Calculated properties

| Crystal | Space group | Case | Method | Remark | Result | observed |
|---|---|---|---|---|---|---|
| ZnHgS₂ | P3m1, #156 | under 2 GPa | SCAN | - | m_h* (harmonic average over directions) 0.287 mₑ | - |
| MoSeTe | Cm | - | r²SCAN+rVV10 | - | m_h* (harmonic average over directions) 1.180 mₑ | - |
| Na₂BeGeAs₂ | P3m1, #156 | - | DFT (PBEsol) | doubtful | m_h* (harmonic average over directions) 0.204 mₑ | - |
| Ag₆SbPTe₆ | R3m, #160 | - | PBEsol+D3(BJ) | - | m_h* (harmonic average over directions) 0.290 mₑ | - |
| K₃AsP₂ | C2/c, #15 | -0.8% [100] uniaxial strain | DFT-LDA | doubtful | m_h* (harmonic average over directions) 2.248 mₑ | - |
| Zn₃Hg₂SeTe₄ | R3m, #160 | - | r2SCAN meta-GGA | doubtful: the gap is so narrow that the bands may be inverted | m_h* (harmonic average over directions) 0.086 mₑ | - |
| Ba₂LuBiO₆ | C2/m, #12 | - | PBEsol+D3(BJ) | doubtful | m_h* (harmonic average over directions) 1.134 mₑ | - |
| Sr₂Ca₂AsBiO | I4mm, #107 | under biaxial strain of +3% in the (110) plane, other dimensions fixed | DFT (PBEsol) | doubtful | m_h* (harmonic average over directions) 0.247 mₑ | - |
| C18H16Cl2N4O2Se2 | P-1 | - | r²SCAN+D3(BJ) | - | m_h* (harmonic average over directions) 4.473 mₑ | - |
| C3HClTe3 | P21/c | at 4 GPa | r²SCAN+rVV10+SOC | - | m_h* (harmonic average over directions) 1.257 mₑ | - |
| C₁₆H₂₂O₈ | P-1, #2 | under 3 GPa | r2SCAN meta-GGA | - | m_h* (harmonic average over directions) 2.039 mₑ | - |
| C₂H₆N₄Se₂ | P2₁/c, #14 | - | r²SCAN+D3(BJ)-ATM | - | m_h* (harmonic average over directions) 1.454 mₑ | - |
| C₇H₈As₂O₂ | Cc, #9 | - | rVV10 | doubtful | m_h* (harmonic average over directions) 2.406 mₑ | - |
| InHOSe | P2₁/m, #11 | - | EV93 | doubtful | m_h* (harmonic average over directions) 0.547 mₑ | - |
| fcc Xe | Fm-3m, #225 | - | rSCAN | - | m_h* (harmonic average over directions) 1.514 mₑ | - |
| C₉H₁₀As₂ | P2₁, #4 | - | r²SCAN+D3(BJ) | doubtful | m_h* (harmonic average over directions) 3.797 mₑ | - |
| Ba₃As₂S₈ | P-3m1, #164 | under biaxial strain of +1.5% in the (0001) plane, other dimensions fixed | DFT-LDA | - | m_h* (harmonic average over directions) 0.817 mₑ | - |
| Na₂SrBe₂F₈ | R-3m, #166 | - | HSE06 hybrid DFT | doubtful | m_h* (harmonic average over directions) 3.896 mₑ | - |
| NaLiTiF6 | P312 | - | DFT-LDA | doubtful | m_h* (harmonic average over directions) 2.063 mₑ | - |
| C₁₁H₂₀N₂O₃ | P1, #1 | under 2 GPa | HSE06+D3(BJ) | doubtful | m_h* (harmonic average over directions) 3.863 mₑ | - |
| WSe₂ | P-6m2, #187 | shear strain of +5.4% between the [11-20] and [1-100] directions | r2SCAN meta-GGA | - | m_h* (harmonic average over directions) 0.932 mₑ | WSe2 (monolayer, P63/mmc): hole mass 0.45 m_e (monolayer, temperature dependence of Shubnikov-de Haas oscillation amplitude) |
| NaCa₄Ta₃O₁₂ | Im-3m, #229 | - | r²SCAN+rVV10 | doubtful | m_h* (harmonic average over directions) 3.000 mₑ | - |
| Cd₄GeSiO₈ | P2/m, #10 | under biaxial strain of +2.4% in the (010) plane, other dimensions fixed | GLLB-SC | - | m_h* (harmonic average over directions) 2.236 mₑ | - |
| zinc blende BN | - | - | DFT-LDA | - | m_h* (harmonic average over directions) 0.524 mₑ | - |
| Rb₂MoOCl₅ | I4mm, #107 | +1% isotropic strain within the (110) plane | DFT-LDA | doubtful: the gap is so narrow that the bands may be inverted | m_h* (harmonic average over directions) 2.167 mₑ | - |
| Li14P2N6O3 | P-3 | +2.4% biaxial strain in the (0001) plane | r2SCAN meta-GGA | doubtful | m_h* (harmonic average over directions) 2.656 mₑ | - |
| Y₂S₃ | Fddd, #70 | +2% isotropic strain within the (001) plane | r2SCAN meta-GGA | - | m_h* (harmonic average over directions) 0.617 mₑ; energy relative to the unstrained structure 6.395 meV per atom; half-trace of the in-plane stress tensor (compression negative) 1.982 GPa | - |
| Pb2AlBiO6 | Fm-3m | - | r2SCAN meta-GGA | doubtful | m_h* (harmonic average over directions) 1.384 mₑ | - |
| α-B | - | +1.6% isotropic strain within the (11-20) plane | GLLB-SC | - | m_h* (harmonic average over directions) 0.305 mₑ | unstrained B (β-rhombohedral, R-3m): hole mass 1.8 m_e |
| Pb₂OF₂ | P4₂/nmc, #137 | - | r2SCAN meta-GGA | doubtful | m_h* (harmonic average over directions) 3.073 mₑ | - |
| C7H9NO2S | P1 | -0.75% biaxial strain in the (100) plane | r²SCAN+D3(BJ) | doubtful | m_h* (harmonic average over directions) 3.586 mₑ | - |
| oxammite (C₂H₁₀N₂O₅) | - | under biaxial strain of +2.4% in the (100) plane, other dimensions fixed | rVV10 | - | m_h* (harmonic average over directions) 4.597 mₑ; energy relative to the unstrained structure 2.057 meV per atom; half-trace of the in-plane stress tensor (compression negative) 1.611 GPa | - |